Computed values

[Stillinger-Weber (force field)] monoclinic Cd3Hg3Se2Te4 (Cm) (remark: without LO-TO splitting): top optical phonon = 235 cm-1
[hybrid DFT (HSE06)] CaCdO2 (Pnma): calculated smallest direct gap = 2.136 eV; vs observed: Cd0.5Ca0.5O (alloy, Fm-3m): optical gap 2.83 eV
[DFT (PBEsol)] HfTiMo2Si4 (Pm): lowest optical phonon at the zone centre (negative if imaginary) = 116.2 cm⁻¹
[HSE06+D3(BJ)] IrGeSe4 (P-1): density of states within about 0.4 eV of the Fermi level = 0.449 states/eV per atom
[r2SCAN+D3(BJ)] beta-GaS (remark: without LO-TO splitting): top optical phonon = 367 cm-1; vs observed: highest zone-centre phonon 360.7 cm⁻¹ (β, 293 K, A1g, Raman-active modes, Raman scattering)
[EAM (force field)] Ta2TiMo9 (Immm): shear modulus (Hill average) = 106.2 GPa, Young's modulus (Hill average) = 277.4 GPa, highest zone-centre vibration of the computed cell = 283.7 cm⁻¹, energy of mixing from TaMo3 and TiMo3 in the Fm-3m structure = -7.868 meV/atom, Poisson's ratio (Hill average) = 0.307, longitudinal speed of sound in a polycrystal = 5.892 km/s
[PET-OMat-S (machine-learned potential)] TaVPt6 (Cmmm), +0.8% biaxial strain in the (001) plane: volume = 15.6 Å³/atom
[MACE-MPA-0 (machine-learned potential)] orthorhombic In5Zn (Cmmm) (remark: doubtful: it relaxed to a cell whose proportions differ from the given one's by over 8%): energy of formation = 0.05 eV/atom
[r2SCAN+rVV10] cubic HfPdAgIn (F-43m): volume = 18.0 Å³/atom
[evGW0@PBEsol] tetragonal ordered MgSe0.5Te0.5 (I-42d), +1.5% biaxial strain in the (100) plane, other dimensions held: calculated smallest direct gap = 3.490 eV
[SevenNet-0 (machine-learned potential)] orthorhombic K3HF2 (Immm) (remark: without LO-TO splitting): top optical phonon = 653 cm-1
[DFT (r2SCAN)] hexagonal Ba3B2Ti3O12 (P-62m), -0.8% biaxial strain in the (0001) plane: strain normal to the (0001) plane = 0.637 %
[MACE-MPA-0 (machine-learned potential)] trigonal Ta3NbVN5 (P3m1): elastic constant C44 = 57.51 GPa, Poisson's ratio (Hill average) = 0.339, longitudinal speed of sound in a polycrystal = 6.412 km/s, transverse speed of sound in a polycrystal = 3.164 km/s, elastic Debye temperature = 482.4 K
[DFT (r2SCAN)] tetragonal SnHg4Se4Te (I-4m2): density = 7.004 g/cm³, mean distance to the nearest neighbour = 2.728 Å, lattice constant a = 4.491 Å, lattice constant c = 32.08 Å, mean distance from the Sn site to its 4 nearest neighbours = 2.902 Å
[OFR2] cubic NbNiSn (F-43m): density of states within about 0.2 eV of the Fermi level = 1.237 states/eV per atom, mean Fermi velocity = 2.262 10⁵ m/s
[DFT (PBEsol)] hexagonal Ru2Pt (P-6m2) (remark: without LO-TO splitting): top optical phonon = 286 cm-1